Simulation summary

PBEsol predicts that ZrNbN$_{2}$ (P4/mmm) has a volume of 11.1 Å³ per atom.

SevenNet-0+D3(BJ) (machine-learned potential) gives Cd$_{3}$HgMn$_{2}$Te$_{6}$ (P3m1) (remark: not the ground state) a volume of 33.3 Å³ per atom.

vdW-DF-C09 gives HgSnS$_{2}$ (R$\bar{3}$m) a volume of 22.3 Å³ per atom.

r2SCAN predicts that zinc metagermanate (R$\bar{3}$c) has a volume of 11.1 Å³ per atom.

PET-MAD-S 1.6 (machine-learned potential) gives SrAlPdGe$_{2}$ (I$\bar{4}$m2) a volume of 19.9 Å³ per atom.

r2SCAN predicts that MnAu$_{5}$ (Cmmm) has a volume of 17.2 Å³ per atom.

r2SCAN predicts that Ni$_{3}$Zn$_{3}$Ge (R$\bar{3}$m) has a volume of 13.0 Å³ per atom.

r2SCAN gives Au$_{4}$Al$_{3}$ (I4/mmm) a volume of 16.5 Å³ per atom.

PET-OMAD-S (machine-learned potential) gives Mo$_{2}$RuCu (P4mm) a volume of 13.9 Å³ per atom.

r2SCAN gives MgSbAs (Pna2$_{1}$) a volume of 31.0 Å³ per atom.

MS-B86bl gives Ga5As4Bi (Imm2) a volume of 24.9 Å³ per atom.

PBEsol gives LuInSe$_{2}$ (R3m) a volume of 26.3 Å³ per atom.

HISS predicts that Al$_{5}$As$_{3}$Sb$_{2}$ (R3m) has a volume of 25.1 Å³ per atom.

r2SCAN predicts that Mg$_{2}$ZnS$_{3}$ (P6$_{3}$/mcm) has a volume of 18.7 Å³ per atom.

Hartree-Fock predicts that tetragonal AlGaSe4Sr (P4/nbm) has a volume of 30.3 Å³ per atom.

Experiment gives NiAl (Pm-3m) a volume of 11.96 Å³/atom (diffraction). HSE06 predicts that β-nickel monoaluminide has a volume of 11.8 Å³ per atom.

MACE-MPA-0 (machine-learned potential) gives BaCaGe$_{2}$O$_{6}$ (Fm$\bar{3}$m) a volume of 11.8 Å³ per atom.

rev-vdW-DF2 predicts that PtPdCuSn (I-4m2) has a volume of 16.1 Å³ per atom.

PBEsol gives Mn$_{3}$Ni$_{2}$ (Immm) a volume of 10.4 Å³ per atom.

In experiments on unstrained CrSi2 (P6422), the volume is 12.02 Å³/atom (diffraction). r2SCAN gives chromium disilicide (Fddd) (+2% biaxial strain in the (001) plane) a volume of 11.8 Å³ per atom.

Experiment gives unstrained GaAs (F-43m) a volume of 22.59 Å³/atom (diffraction). bond-order (force field) predicts that SC16 gallium arsenide (+0.75% biaxial strain in the (111) plane) has a volume of 20.7 Å³ per atom.

Experimentally, unstrained Ti (P63/mmc) has a volume of 17.66 Å³/atom (diffraction). r2SCAN gives α-Ti (P63/mmc) (-2% uniaxial strain along [0001]) a volume of 17.2 Å³ per atom.

r2SCAN predicts that BaSrMg$_{4}$ (Imm2) has a volume of 34.6 Å³ per atom.

Measurements on ScCuO2 (P63/mmc) at ambient pressure find a volume of 12.79 Å³/atom (300 K, diffraction). PBEsol gives 2H-ScCuO$_{2}$ (P6$_{3}$/mmc) (at 7.5 GPa) a volume of 12.0 Å³ per atom.

AM05 gives TaMo (Cmme) a volume of 16.3 Å³ per atom.

PET-MAD-S 1.6 (machine-learned potential) predicts that Al$_{3}$As$_{2}$Sb (Imm2) has a volume of 25.0 Å³ per atom.

PET-MAD-S 1.6 (machine-learned potential) gives Sr3SSe2 (P-3m1) a volume of 29.7 Å³ per atom.

r2SCAN gives RuCu$_{8}$ (I4/mmm) a volume of 11.8 Å³ per atom.

HSE06 predicts that CaRu2P2 (I4/mmm) has a volume of 15.9 Å³ per atom.

HSE06 gives Heusler FeCo$_{2}$Ge (Fm$\bar{3}$m) a volume of 11.7 Å³ per atom.

vdW-DF3-opt1 gives SrNi2Si2N (Fmmm) a volume of 14.4 Å³ per atom.

r2SCAN predicts that InAlP2 (P-4m2) (+3% biaxial strain in the (100) plane) has a volume of 24.0 Å³ per atom.